formula & symmetry & case & method & remark & result & experiment \\
\hline
In2Al3P4As & R3m & on the lattice of In2Ga3P4As & DFT (PBEsol) & without LO-TO splitting & highest phonon wavenumber at q = 0 (without LO–TO splitting) 437 cm⁻¹ & - \\
Ca2Au2AsSb & P3m1, No. 156 & - & optB88-vdW & - & mean atomic volume 24.1 Å3/atom & - \\
intermetallic Ca2RhPdGa & Imm2, No. 44 & - & DFT (r2SCAN) & - & theoretical density 5.712 g/cm³; mean nearest-neighbor separation 2.711 Å; lattice parameter a 4.111 Å; unit-cell parameter b 8.803 Å; cell length c 5.771 Å; mean bond length between the Pd site and its 10 nearest neighbours 2.918 Å & - \\
scandium indium gallium oxide (Sc2InGaO6) & P-3m1, No. 164 & at 6 GPa & GW (G0W0@PBEsol) & - & theoretical Eg^dir 3.815 eV & - \\
LaPd2Ga & R-3m & - & hybrid DFT (HSE06) & - & mean atomic volume 20.8 Å3/atom & - \\
sodium cadmium tin oxide (Na2CdSnO4) & I-4, No. 82 & - & DFT (PBEsol) & - & εs 7.1 & - \\
Pt2SiGe3 & P3m1, No. 156 & in the unit cell of Sn2SiGe3 & r²SCAN+rVV10 & doubtful: a control may not isolate what it is meant to, or may not be quite as described & DOS near EF (about ±0.2 eV) 0.437 states/eV per atom & - \\
intermetallic Mg5In & P-62m, No. 189 & - & DFT (PBEsol) & - & ρ0λ along c 9.247 10⁻¹⁶ Ω m² & - \\
Mn2AlB2 MAB phase & Cmmm & - & LAK & - & DOS near EF (about ±0.2 eV) 0.564 states/eV per atom; electron spin polarization in an energy window around EF -48.65 %; maximum spin magnetic moment on a single atom 2.510 μB & ordered moment = 0.71 μB (for Mn, at 1.6 K, by neutron diffraction) \\
Ag2Ga2S3Te & C2, No. 5 & (010) in-plane biaxial strain of -0.75% & DFT (r2SCAN) & - & strain energy 0.536 meV atom⁻¹; average in-plane stress (tensile positive) -0.492 GPa & - \\
CdZn4Se2Te3 & R3m, No. 160 & under uniaxial strain of -2% in the [1-100] direction & DFT (r2SCAN) & - & theoretical Eg^dir 0.577 eV & - \\
intermetallic SrAu2Sn2 & P21/m, No. 11 & - & PET-OMat-S (machine-learned potential) & - & mean atomic volume 26.0 Å3/atom & - \\
intermetallic TiTaWMo & Pmmm, No. 47 & - & DFT (r2SCAN) & - & lattice parameter a 3.188 Å; unit-cell parameter b 4.505 Å; cell length c 4.538 Å; theoretical density 12.96 g/cm³; mean nearest-neighbor separation 2.759 Å & - \\
Rb2CaMgF6 & Fm-3m & at 3 GPa & hybrid DFT (HSE06) & - & softest optical mode frequency at q = 0 (negative if unstable) 79.27 cm⁻¹ & - \\
YCd2SbO6 & R3, No. 146 & - & DFT (PBEsol) & without LO-TO splitting & highest phonon wavenumber at q = 0 (without LO–TO splitting) 687 cm⁻¹ & - \\
LiInS2 & P-4m2 & - & PET-MAD-S 1.6+D3(BJ) (machine-learned potential) & - & mean atomic volume 22.2 Å3/atom & LiInS2 (Pna21): volume = 22.43 Å³/atom (diffraction) \\
half-Heusler NbRuSb & F-43m & - & DFT (r2SCAN) & - & mean atomic volume 19.5 Å3/atom & - \\
Hg4Se2STe & Pm & - & Stillinger-Weber (force field) & - & G_Hill 18.06 GPa; modulus of elasticity (Hill average) 48.57 GPa; Voigt-Reuss-Hill Poisson ratio ν_VRH 0.344; polycrystalline longitudinal sound velocity 3.060 km/s; S-wave velocity of the polycrystalline material 1.490 km/s; θD from elastic constants 163.0 K & - \\
scandium zirconium carbide (ScZr3C) & Pm-3m, No. 221 & in the unit cell of ScZr3O & DFT (PBEsol) & - & isotropically averaged Drude plasma energy 3.841 eV; direction-averaged ρλ 12.22 10⁻¹⁶ Ω m² & - \\
iron cobalt tin germanide (Fe8Co2SnGe) & I4/mmm, No. 139 & - & DFT (LDA) & - & DOS near EF (about ±0.4 eV) 1.062 states/eV per atom; electron spin polarization in an energy window around EF -32.91 %; maximum spin magnetic moment on a single atom 2.605 μB & - \\
rubidium lithium tin chloride (RbLiSnCl6) & P312, No. 149 & at 2 GPa & DFT (r2SCAN) & - & mean atomic volume 27.1 Å3/atom & - \\
Li6AsO5I & F-43m, No. 216 & - & DFT (r2SCAN) & - & theoretical energy gap 4.39 eV & - \\
intermetallic LaYPt2 & Amm2, No. 38 & (001) in-plane biaxial strain of +1.6% & DFT (PBEsol) & - & DOS near EF (about ±0.2 eV) 0.647 states/eV per atom; ⟨vF⟩ 4.861 10⁵ m/s; strain energy 5.007 meV atom⁻¹; average in-plane stress (tensile positive) 2.104 GPa & - \\
titanium tantalum aluminum nitride (TiTaAlN) & P-6m2, No. 187 & - & DFT (r2SCAN) & - & lattice parameter a 2.988 Å; cell length c 13.90 Å; theoretical density 8.338 g/cm³; mean nearest-neighbor separation 2.287 Å & - \\
Ag2GaBS4 & I-4, No. 82 & - & DFT (PBEsol) & - & zero-frequency electronic refractive index (directional average) 2.788 & - \\
AuFeI4 & I-4 & on the lattice of AgFeI4 & hybrid DFT (HSE06) & - & theoretical energy gap 1.34 eV & - \\
In6P3Sb2As & C2/m, No. 12 & - & DFT (LDA) & doubtful: it includes the strain energy of another functional's geometry & energy of mixing ΔE_mix (reference states: In2PSb and In2PAs, both in space group C2/m) 7.283 meV atom⁻¹ & - \\
Zr2S & P63/mmc & -1.5% uniaxial strain along [0001] & OFR2 & - & DOS near EF (about ±0.2 eV) 0.379 states/eV per atom; strain energy 2.997 meV atom⁻¹; uniaxial tensile stress (negative in compression) -3.292 GPa & - \\
intermetallic Sc4Cu3 & R-3m, No. 166 & in the unit cell of Sc4Ir3 & DFT (PBEsol) & - & electrical resistivity at 300 K 52.2 μΩ cm & - \\
CuAu-ordered CuAlS2 & - & - & PBEsol+D3 & - & ΔHf -0.90 eV/atom & - \\
Mg2Ge2PN3 & C2, No. 5 & - & DFT (r2SCAN) & - & average distance from P to its 4 nearest neighbors 2.343 Å; average distance from N to its 4 nearest neighbors 2.022 Å & - \\
intermetallic Ca3Cu2 & P-3m1, No. 164 & - & DFT (LDA) & - & mean atomic volume 24.0 Å3/atom & - \\